| formula | space group | case | experiment | theory | remark | result |
|---|---|---|---|---|---|---|
| trigonal Mg₃SSe₂ | P3̄m1, #164 | Al(Mg) defect (next to 6 Se), 16.7% Al | - | PBEsol+D3 | doubtful | total spin magnetic moment of the cell 0.041 μB; maximum site-projected spin moment 0.018 μB |
| tetragonal ordered LiI₀.₅Cl₀.₅ | P4/mmm, #123 | - | - | GW (G0W0 from PBE) | - | theoretical energy band gap 6.59 eV |
| rhombohedral Nb₂CO | R3̄m, #166 | V(O)× defect, 28-atom cell | - | PBEsol | - | mean outward displacement of first-shell atoms from the defect site -0.170 Å; largest displacement magnitude among host-lattice atoms 0.184 Å |
| L12 TiPt3 | Pm-3m | - | - | r2SCAN+SOC | - | N(E) within ~0.2 eV of E_F 0.351 states/eV per atom; Fermi velocity averaged over the Fermi surface 2.671 10⁵ m/s |
| HfTaN2 | P-6m2 | (11-20) surface, 9.1 Å film | - | PBE | - | work function φ 4.10 eV |
| orthorhombic tridymite (silica) | C222₁, #20 | (110) slab, 4.4 Å film | SiO2 (amorphous): ionisation energy 9.4 eV | revPBE | - | ionization energy 7.94 eV |
| orthorhombic perovskite strontium zirconate | Pnma, #62 | F(O) defect (site 2 of 2), 8.33% F | - | PBE | - | lattice parameter a 5.890 Å; b 8.344 Å; lattice constant c 5.825 Å; average distance from the impurity site to the 2 nearest atoms 2.257 Å; atomic volume change ΔΩ/Ω_0 1.322 % |
| monoclinic ordered In₀.₄Ga₀.₂Al₀.₄P | Cm, #8 | Pb(In) defect (site 2 of 2), 1 in 6 | - | AM05 | doubtful | total spin magnetic moment of the cell 0.009 μB; maximum site-projected spin moment 0.002 μB |
| fcc nickel | - | - | ordered moment 0.62 μB (for Ni, neutron scattering) | PW91 | - | N(E) within ~0.4 eV of E_F 1.508 states/eV per atom; spin polarisation in the vicinity of the Fermi level -63.96 %; maximum site-projected spin moment 0.623 μB |
| (110) antifluorite potassium oxide surface | Fm3̄m, #225 | 6.7 Å film | - | r2SCAN+D3(BJ)-ATM | - | ionization energy 2.57 eV |
| Y6ScGaN8 | C2/m | - | - | PBE | doubtful: it includes the strain energy of another functional's geometry | ΔE_f -1.47 eV/atom |
| PtPdGeSi | Pmn21 | (100) surface, 5.4 Å film | - | PBE | - | N(E) within ~0.2 eV of E_F 0.477 states/eV per atom |
| alpha-quartz germanium dioxide | P3₁21, #152 | N(O) defect, 5.56% N | - | PBEsol | - | lattice parameter a 5.006 Å; lattice constant c 5.710 Å; average distance from the impurity site to the 2 nearest atoms 1.851 Å; atomic volume change ΔΩ/Ω_0 0.076 % |
| trigonal TiMoSSe₃ | P3m1, #156 | V(S)× defect, 24-atom cell, from the pure elements | - | LDA | doubtful: it includes the strain energy of another functional's geometry | ΔE_f 3.97 eV |
| rhombohedral ordered In₀.₅Ga₀.₅S₀.₅Se₀.₅ | R3m, #160 | 2D sheet, 1 layer | - | r2SCAN+D4 | doubtful | conduction band minimum below the vacuum level 4.31 eV |
| Al2NP | P3m1 | (11-20) surface, 8.6 Å film | - | r2SCAN | - | ionization energy 5.23 eV |
| triclinic HfSnGeSiO₈ | P1̄, #2 | - | - | r2SCAN | - | theoretical energy band gap 2.55 eV |
| (101̄1) rhombohedral ordered Si₀.₅Sn₀.₅ surface | R3̄m, #166 | 14.3 Å film, hydrogen-capped | - | PBEsol | doubtful | N(E) within ~0.2 eV of E_F 0.045 states/eV per atom |
| monoclinic ZrSi₂N₄ | Cc, #9 | - | - | PBE | - | mean atomic volume 11.0 Å^3/atom |
| ordered GaSe₀.₅S₀.₅ | - | 2D sheet | - | PBE+D4 | - | theoretical energy band gap 2.33 eV |
| Hf2SnSiO8 | I-4m2 | V substituting for Hf (4-fold site), 1 in 4 | - | r2SCAN | - | lattice parameter a 6.562 Å; lattice constant c 6.433 Å; average distance from the impurity site to the 4 nearest atoms 1.923 Å; atomic volume change ΔΩ/Ω_0 -2.608 % |
| orthorhombic ordered TiNCl₀.₇₅Br₀.₂₅ | Fmm2, #42 | - | - | PBE+D3(BJ) | without LO-TO splitting | ω_max(Γ) 786 cm⁻¹ |
| trigonal Al₅GaN₆ | P31m, #157 | C(N) defect (site 3 of 3), 16.7% C | - | TASK | - | total spin magnetic moment of the cell 1 μB; maximum site-projected spin moment 0.223 μB |
| tetragonal ordered Si₀.₅Ge₀.₅O₂ | P4̄2₁m, #113 | - | - | PBE | - | theoretical E_g (direct) 2.631 eV |
| MnFeNi | I4mm | (110) surface, 3.4 Å film | - | r2SCAN+rVV10 | doubtful: it includes the strain energy of another functional's geometry | E_surf 1.82 J/m² |
| monoclinic CuGaW₂O₈ | P2, #3 | V(W)× defect (6-fold site), 24-atom cell, from the pure elements | - | r2SCAN | - | ΔE_f 12.21 eV |
| ordered PtSe₁.₅S₀.₅ | - | 2D sheet | - | HSE06@PBE | - | theoretical energy band gap 2.02 eV |
| (112̄0) trigonal ordered Sc₀.₅Ga₀.₅N surface | P3m1, #156 | 10.1 Å film | - | HSE06 | - | theoretical energy band gap 3.00 eV |
| rhombohedral ordered Sn₀.₂₅Si₀.₂₅Ge₀.₅ | R3m, #160 | - | - | PET-MAD-S 1.6 (machine-learned potential) | - | ΔE_f 0.08 eV/atom |
| TiVO4 | Cmmm | (100) surface, 9.7 Å film | - | PBE | - | magnetization M 0.16 μ_B/atom |
| monoclinic TiSnSe₄ | P2/m, #10 | 2D sheet, 2 layers | - | LDA (VWN) | - | N(E) within ~0.2 eV of E_F 0.232 states/eV per atom |
| rhombohedral BaSnF₆ (barium hexafluorostannate) | R3̄, #148 | (112̄0) slab, 7.6 Å film | - | PBE | - | ionization energy 9.33 eV |